DFT results

GGA-PBE run on Rb₂La₂Sb₂O (Imm2, orthorhombic) finished: mean atomic volume = 33.1 Å^3/atom
GGA-PBEsol run on ZrMoS5 (I4mm), at 4 GPa finished: mean atomic volume = 22.7 Å^3/atom
PET-OMat-S (machine-learned potential) run on Ru₂Co (P3̄m1, trigonal) finished: mean atomic volume = 12.9 Å^3/atom
GGA-PBEsol run on GaIn₅N₆ (P3m1, trigonal) finished: mean atomic volume = 14.8 Å^3/atom
PET-OMAD-S (machine-learned potential) run on GeSi₂N₄ (Pm, monoclinic) finished: mean atomic volume = 11.1 Å^3/atom
GGA-PBE run on spinel iron chromium sulfide, at a pressure of 10 GPa finished: mean atomic volume = 15.7 Å^3/atom; vs expt.: FeCr2S4 (Fd-3m) at ambient pressure: volume = 17.83 Å³/atom (diffraction)
SCAN run on W (Im-3m) finished: mean atomic volume = 15.5 Å^3/atom; vs expt.: volume = 15.85 Å³/atom (diffraction)
SevenNet-l3i5 (machine-learned potential) run on monoclinic titanium monoxide finished: mean atomic volume = 10.9 Å^3/atom; vs expt.: volume = 10.80 Å³/atom (diffraction)
PET-OMat-S (machine-learned potential) run on Mg3HgS2Se2 (Pmm2) finished: mean atomic volume = 25.9 Å^3/atom
SevenNet-0 (machine-learned potential) run on ZrNbMn (Imma, orthorhombic), uniaxial strain ε = -1.6% along [001] (remark: doubtful: it relaxed to a cell whose proportions differ from the given one's by over 8%) finished: mean atomic volume = 17.2 Å^3/atom
GGA-PBEsol run on AgCrHfS₄ (P2/m, monoclinic), uniaxial strain ε = -0.8% along [100] finished: mean atomic volume = 19.2 Å^3/atom
GGA-PBEsol run on TiAu₂ (I4/mmm, tetragonal), +0.8% (001) biaxial strain finished: mean atomic volume = 16.6 Å^3/atom; vs expt.: unstrained TiAu2 (I4/mmm): volume = 16.74 Å³/atom (diffraction)
MACE-MPA-0 (machine-learned potential) run on ZrNiSi₂ (Pmc2₁, orthorhombic), +1.5% (100) biaxial strain finished: mean atomic volume = 15.2 Å^3/atom
optB86b-vdW run on TiSnS2Se2 (P3m1) finished: mean atomic volume = 22.6 Å^3/atom
PBE+D3(BJ) run on Ga₃AlN₂As₂ (P3m1, trigonal) finished: mean atomic volume = 16.6 Å^3/atom
r²SCAN run on PbCdTe₂ (R3̄m, rhombohedral), uniaxial strain ε = +2.4% along [0001] finished: mean atomic volume = 31.6 Å^3/atom
PET-OMat-S (machine-learned potential) run on InBAsSb (R3m, rhombohedral) finished: mean atomic volume = 22.1 Å^3/atom
r²SCAN run on La₂SSe₂ (P6̄m2, hexagonal), -0.5% (101̄0) biaxial strain finished: mean atomic volume = 34.8 Å^3/atom
MACE-MPA-0 (machine-learned potential) run on Ag₂CuSn (Fm3̄m, cubic) finished: mean atomic volume = 17.9 Å^3/atom
GGA-PBEsol run on Ba₄As₃ (I4̄3d, cubic), uniaxial strain ε = -1.5% along [001] finished: mean atomic volume = 33.7 Å^3/atom
PET-OMAD-S (machine-learned potential) run on AlGa₃O₆ (Cm, monoclinic), +2% (010) biaxial strain finished: mean atomic volume = 10.5 Å^3/atom
rigid-ion Morse (force field) run on CaSnO3 (R3m), at 8 GPa (remark: doubtful) finished: mean atomic volume = 12.4 Å^3/atom; vs expt.: CaSnO3 (Pm-3m) at ambient pressure: volume = 10.97 Å³/atom (diffraction)
PET-OMat-S (machine-learned potential) run on Sr₃HfMn₂O₉ (P4mm, tetragonal), -1.5% (001) biaxial strain finished: mean atomic volume = 12.4 Å^3/atom
rigid-ion Morse (force field) run on Ba₂TiSnO₆ (P4/mmm, tetragonal), -2% (001) biaxial strain finished: mean atomic volume = 13.1 Å^3/atom